| Crystal | Symmetry | System | Functional | Remark | Computed E_gap [eV] | observed |
|---|---|---|---|---|---|---|
| WTaTe4 | P-6m2, #187 | +1.5% equibiaxial strain in (0001) | rev-vdW-DF2 | - | 0.00 | - |
| Sr2HfZrO6 | P4/mmm, #123 | - | WC | - | 3.45 | - |
| BaCa | Pm-3m | - | DFT (PBEsol) | - | 0.00 | - |
| Y2Si2O7 | Fd-3m, #227 | 6 GPa | DFT (PBE) | - | 5.10 | - |
| InGaS2 | - | 2D form, fixed InGaSe2 cell | hybrid DFT (HSE06) | - | 1.85 | - |
| HfWVC3 | P-3m1, #164 | 15 GPa | DFT (PBEsol) | - | 0.00 | - |
| ScN | P63mc | on the lattice of GaN | hybrid DFT (HSE06) | - | 4.15 | unstrained ScN (Fm-3m): band gap = 0.9 eV |
| PtCrO2 | C2/m, #12 | - | r²SCAN+rVV10 | - | 0.00 | - |
| GaInN2 | P3m1 | - | HSE06@PBE | - | 1.48 | In0.5Ga0.5N (alloy, wurtzite, P63mc): band gap = 1.75 eV (film, 295 K, optical absorption) |
| MgZn2O3 | P3m1, #156 | (10-10) biaxial strain, ε∥ = -4.5%, ε⊥ = 0 | HSE06@PBE | - | 3.05 | MgZn2O3 (alloy, P63mc): band gap = 3.99 eV (film, optical transmission) |
| tetragonal HfO2 | - | -3% equibiaxial strain in (001) | HSE06@PBE | - | 6.49 | HfO2 (phase not stated): band gap = 5.6 eV (approximate, gate dielectric) |
| Hf2W2CN3 | P-6m2, #187 | - | DFT (PBE) | - | 0.00 | - |
| Sc2AlBN4 | P3m1, #156 | 8 GPa | vdW-DF-cx | - | 2.44 | - |
| SiGeO4 | Cmmm, #65 | - | GW (G0W0 from PBE) | - | 5.54 | - |
| cubic BaCl2 | - | uniaxial [001] strain of +0.5% | PBE+D3(BJ) | - | 5.78 | - |
| simple cubic Sn | - | - | DFT (PBEsol) | - | 0.00 | Sn (Fd-3m): band gap = 0 eV (at an unstated temperature) |
| ZrSiC2 | P63mc | -3% biaxial strain in the (10-10) plane | HSE06@PBE | doubtful: the k-points may have missed a band edge, or a crossing of bands | 1.66 | - |
| BiGe2SbSe5 | P3m1, #156 | - | hybrid DFT (HSE06) | - | 0.56 | - |
| β-GaSe | P63/mmc, #194 | - | hybrid DFT (HSE06) | - | 1.76 | band gap = 2.0 eV |
| KO3Br | R3m, #160 | - | GW (G0W0 from PBE) | doubtful: the step to a band edge, which was taken from another method's bands, may not hold here | 6.12 | - |
| ScAlPAs | Pmn21, #31 | - | TPSS | - | 0.00 | - |
| ScInN2 | R-3m, #166 | uniaxial [0001] strain of -1.5% | HSEsol+SOC | - | 3.15 | - |
| A-site-ordered perovskite CaMn3V4O12 | - | - | PW91 | - | 0.00 | - |
| beta-Ge3N4 | - | - | HSE06@PBE | - | 3.63 | - |
| RbPb2PBr2 | P-6m2, #187 | +2% equibiaxial strain in (0001) | WC | doubtful: the gap is so narrow that the bands may be crossed or inverted | 0.09 | - |
| Zn2Hg3SeTe4 | Imm2 | - | DFT (PBEsol) | - | 0.00 | - |
| GaSbSe2Te | - | 2D form | rSCAN | - | 0.27 | - |
| Zn3P2 | Pn-3m, #224 | 12 GPa | DFT-LDA | - | 0.00 | Zn3P2 (P42/nmc) at ambient pressure: band gap = 1.5 eV |
| MgZnO2 | P3m1, #156 | - | GW (G0W0 from LDA) | - | 3.66 | Mg0.5Zn0.5O (alloy): band gap = 4.5 eV (film) |
| GaLuO3 | R3, #146 | - | LAK | - | 4.09 | - |
| SrAl2ZrO6 | R32, #155 | - | DFT (PBEsol) | - | 3.57 | - |
| HfTi3O8 | P2/m, #10 | -0.5% equibiaxial strain in (001) | DFT (PBE) | - | 1.92 | - |